DFT results

r²SCAN gives FePd₅ (space group No. 65) a largest atomic moment of 3.59 μB, a magnetisation of 0.70 T, a size of the spin polarisation at Fermi level of 66 % and a lead of parallel spins over the best other order of 72 meV per magnetic atom.
PBE0 predicts that CuSi15N32 (space group R-3) (remark: the magnetic order is undecided) has a largest atomic moment of 0.42 μB and a magnetisation of 0.03 T.
r²SCAN predicts that Na₂Ti₂Sb₂O (space group No. 139) has a largest atomic moment of 0.53 μB, a magnetisation of 0.00 T, a size of the spin polarisation at Fermi level of 0.00 % and a lead of parallel spins over the best other order of -24 meV per magnetic atom.
r²SCANh predicts that Ag₄Ir₃V(SO₄)₈ (space group No. 2) (remark: the magnetic order is undecided) has a largest atomic moment of 1.57 μB and a magnetisation of 0.04 T.
r²SCAN gives GdAu (space group Pm-3m) a largest atomic moment of 7.18 μB, a magnetisation of 0.00 T, a size of the spin polarisation at Fermi level of 0.00 % and a lead of parallel spins over the best other order of -29 meV per magnetic atom.
r²SCAN predicts that scheelite-type potassium perruthenate has a largest atomic moment of 0.37 μB and a magnetisation of 0.00 T. Experimentally, KRuO4 (I41/a) has an ordered moment of 0.57 μB (for Ru, 3.5 K, neutron powder diffraction).
r²SCAN+D4 predicts that VSCl (space group No. 12) has a largest atomic moment of 1.72 μB, a magnetisation of 0.38 T and a lead of parallel spins over the best other order of 2 meV per magnetic atom.
r²SCAN predicts that VCr₃Ga₂C₂ (space group No. 156) has a largest atomic moment of 1.61 μB, a magnetisation of 0.00 T, a size of the spin polarisation at Fermi level of 0.00 % and a lead of parallel spins over the best other order of -52 meV per magnetic atom.
r²SCAN gives V₆CoPd (space group No. 200) a largest atomic moment of 0.96 μB, a magnetisation of 0.08 T, a size of the spin polarisation at Fermi level of 24 % and a lead of parallel spins over the best other order of 11 meV per magnetic atom.
r²SCAN predicts that Ni7Pt5 (space group P2) has a largest atomic moment of 0.99 μB, a magnetisation of 0.56 T, a size of the spin polarisation at Fermi level of 63 % and a lead of parallel spins over the best other order of 40 meV per magnetic atom.
HSE predicts that 9R-barium manganite has a largest atomic moment of 2.58 μB, a magnetisation of 0.00 T and a lead of parallel spins over the best other order of -72 meV per magnetic atom. In the lab, BaMnO3 (hexagonal, P63/mmc) shows an ordered moment of 3 μB (for Mn, 1.8 K).
r²SCAN+U predicts that Nd4V5Si4O22 (space group P-1) (remark: 4f moments left out; the magnetic order is undecided) has a largest atomic moment of 1.53 μB, a magnetisation of 0.26 T and a lead of parallel spins over the best other order of 0.0 meV per magnetic atom.
r²SCAN+rVV10 gives RuCd₈In₁₅Ge₈As₃₂ (space group No. 82) a largest atomic moment of 0.24 μB, a magnetisation of 0.00 T, a size of the spin polarisation at Fermi level of 0.00 % and a lead of parallel spins over the best other order of -4 meV per magnetic atom.
r²SCAN gives Mn₂Co₃Si (space group No. 164) a largest atomic moment of 3.05 μB, a magnetisation of 1.58 T, a size of the spin polarisation at Fermi level of 100 % and a lead of parallel spins over the best other order of 75 meV per magnetic atom.
HSE predicts that hollandite-type manganese dioxide has a largest atomic moment of 2.58 μB, a magnetisation of 0.00 T and a lead of parallel spins over the best other order of -24 meV per magnetic atom. Measurements on MnO2 (rutile, P42/mnm) find an ordered moment of 2.34 μB (for Mn, neutron scattering).
r²SCAN gives Sr₂MnZn₂As₂O₂ (space group No. 139) a largest atomic moment of 3.92 μB, a magnetisation of 0.00 T, a size of the spin polarisation at Fermi level of 0.00 % and a lead of parallel spins over the best other order of -5 meV per magnetic atom.
r²SCAN gives Sc₄Co₃Pt (space group No. 47) a largest atomic moment of 1.31 μB, a magnetisation of 0.10 T, a size of the spin polarisation at Fermi level of 44 % and a lead of parallel spins over the best other order of 32 meV per magnetic atom.
r²SCAN gives TbTiP (space group No. 129) (remark: 4f moments left out) a largest atomic moment of 0.16 μB, a magnetisation of 0.10 T, a size of the spin polarisation at Fermi level of 3 % and a lead of parallel spins over the best other order of 4 meV per magnetic atom.
r²SCAN predicts that La₅W₂O₁₂ (space group No. 12) (remark: the magnetic order is undecided) has a largest atomic moment of 0.16 μB, a magnetisation of 0.00 T and a lead of parallel spins over the best other order of 0.0 meV per magnetic atom.
r²SCAN gives MnNi₅ (space group No. 65) a largest atomic moment of 3.54 μB, a magnetisation of 1.24 T, a size of the spin polarisation at Fermi level of 49 % and a lead of parallel spins over the best other order of 54 meV per magnetic atom.
r²SCAN predicts that Fe₁₁Si₅ (space group No. 221) (remark: the magnetic order is undecided) has a largest atomic moment of 2.81 μB, a magnetisation of 1.09 T, a size of the spin polarisation at Fermi level of 39 % and a lead of parallel spins over the best other order of 15 meV per magnetic atom.
r²SCAN predicts that LuTiSi (space group No. 129) has a largest atomic moment of 0.65 μB, a magnetisation of 0.10 T, a size of the spin polarisation at Fermi level of 33 % and a lead of parallel spins over the best other order of 14 meV per magnetic atom.
r²SCAN predicts that TcSb2 (space group Pnnm) has a largest atomic moment of 0.79 μB, a magnetisation of 0.17 T, a size of the spin polarisation at Fermi level of 65 % and a lead of parallel spins over the best other order of 43 meV per magnetic atom.
r²SCAN+U predicts that LiNi₂O₄ (space group No. 74) has a largest atomic moment of 0.95 μB, a magnetisation of 0.18 T and a lead of parallel spins over the best other order of 3 meV per magnetic atom.
r²SCAN+U gives Mg₂Mn(PO₄)₂ (space group No. 14) a largest atomic moment of 4.26 μB, a magnetisation of 0.00 T and a lead of parallel spins over the best other order of -2 meV per magnetic atom.
r²SCAN+rVV10 predicts that Na₂VO₃ (space group No. 62) (remark: the magnetic order is undecided) has a largest atomic moment of 0.72 μB, a magnetisation of 0.16 T and a lead of parallel spins over the best other order of 0.0 meV per magnetic atom.
r²SCAN predicts that Er₃Co₂Ga₉ (space group No. 71) (remark: 4f moments left out) has a largest atomic moment of 1.10 μB, a magnetisation of 0.00 T, a size of the spin polarisation at Fermi level of 0.00 % and a lead of parallel spins over the best other order of -34 meV per magnetic atom.
r²SCAN+U predicts that RaFe2(PO4)2 (space group P21/c) has a largest atomic moment of 3.42 μB, a magnetisation of 0.00 T and a lead of parallel spins over the best other order of -3 meV per magnetic atom.
r²SCAN+U gives double perovskite Ca₂NiWO₆ a largest atomic moment of 1.71 μB, a magnetisation of 0.00 T and a lead of parallel spins over the best other order of -10 meV per magnetic atom. As measured, Ca2NiWO6 (P21/c) has an ordered moment of 1.94 μB (for Ni, at 10 K, by neutron diffraction, on a powder).
r²SCAN+U predicts that iron pyroborate (space group No. 2) has a largest atomic moment of 3.43 μB, a magnetisation of 0.00 T and a lead of parallel spins over the best other order of -4 meV per magnetic atom.
r²SCAN gives Pt₃Cr(SO₄)₄ (space group No. 2) (remark: the magnetic order is undecided) a largest atomic moment of 3.06 μB and a magnetisation of 0.13 T.
r²SCAN gives Y₃U₂O₁₀ (space group No. 12) (remark: the magnetic order is undecided) a largest atomic moment of 0.49 μB, a magnetisation of 0.06 T and a lead of parallel spins over the best other order of 0.0 meV per magnetic atom.